Experimentally, Al2Si2O7 (metakaolinite) has a formation enthalpy of -792.7 kcal/mol (298 K). When monoclinic Al2Si2O7 (C2/m, No. 12) is calculated with HSE06 hybrid DFT, the E_form is -2.9 eV atom⁻¹.

When Co7Ge (Pmm2) is calculated with r2SCAN meta-GGA, the E_form is 0.0 eV atom⁻¹.

When FeTa3S6 (P6322) is calculated with r2SCAN meta-GGA, the E_form is -1.2 eV atom⁻¹.

When Nb2RuB2 (P4/mnc) is calculated with r2SCAN meta-GGA, the E_form is -0.7 eV atom⁻¹.

In experiments on CdS (F-43m), the formation enthalpy is -147.6 kJ/mol (powder, 298 K, oxide melt drop solution calorimetry). When cubic CdS (F-43m, No. 216) is calculated with r2SCAN meta-GGA, the E_form is -0.8 eV atom⁻¹.

We ran r2SCAN meta-GGA on YTa3N6 (P21/m) and found that its E_form is -1.4 eV atom⁻¹.

We ran r²SCAN+U on ferropseudobrookite (Ti2FeO5) and found that its E_form is -2.9 eV atom⁻¹.

When monoclinic AgNaCl4 (P21/c, No. 14) is calculated with r²SCAN+rVV10, the E_form is -1.0 eV atom⁻¹.

When cubic Ni6MgY12 (Im-3, No. 204) is calculated with r2SCAN meta-GGA, the E_form is -0.3 eV atom⁻¹.

We ran r²SCAN+rVV10 on orthorhombic AlZr3O (Cmcm, No. 63) and found that its E_form is -1.4 eV atom⁻¹.

When 12R-Mn3CeBa4O12 is calculated with r²SCAN+U, the E_form is -2.8 eV atom⁻¹.

We ran r²SCAN+U on monoclinic TiMnLu2O6 (P21/c, No. 14) and found that its E_form is -3.4 eV atom⁻¹.

We ran revTPSS on hexagonal Bi2CoY6 (P-62m, No. 189) and found that its E_form is -0.5 eV atom⁻¹.

When rhombohedral Sn2SrP2 (R-3m, No. 166) is calculated with vdW-DF-cx, the E_form is -0.6 eV atom⁻¹.

When rhombohedral AlCdSbS (R3m, No. 160) is calculated with HSE06+D3, the E_form is -0.5 eV atom⁻¹.

We ran HSE06 hybrid DFT on orthorhombic Ti3O3N2 (Cmcm, No. 63) and found that its E_form is -2.5 eV atom⁻¹.

We ran r²SCAN-L on C15 Be2Ta and found that its E_form is -0.2 eV atom⁻¹.

We ran r2SCAN meta-GGA on ZnAlAsS (R3m) and found that its E_form is -0.8 eV atom⁻¹.

When orthorhombic CdNa2S2 (Ibam, No. 72) is calculated with r²SCAN+rVV10, the E_form is -1.1 eV atom⁻¹.

When orthorhombic Bi2Pd3 (Cmcm, No. 63) is calculated with r2SCAN meta-GGA, the E_form is -0.2 eV atom⁻¹.

When rhombohedral ordered LiTa0.75Nb0.25O3 (R3, No. 146) is calculated with HSE06 hybrid DFT, the E_form is -2.8 eV atom⁻¹.

When orthorhombic In3Nb13 (Amm2, No. 38) is calculated with r2SCAN meta-GGA, the E_form is 0.0 eV atom⁻¹.

When ZnTiNb2O8 (P2) is calculated with r²SCAN+rVV10, the E_form is -2.8 eV atom⁻¹.

When Ca3Bi4O12 (Im-3m) is calculated with r2SCAN meta-GGA, the E_form is -1.6 eV atom⁻¹.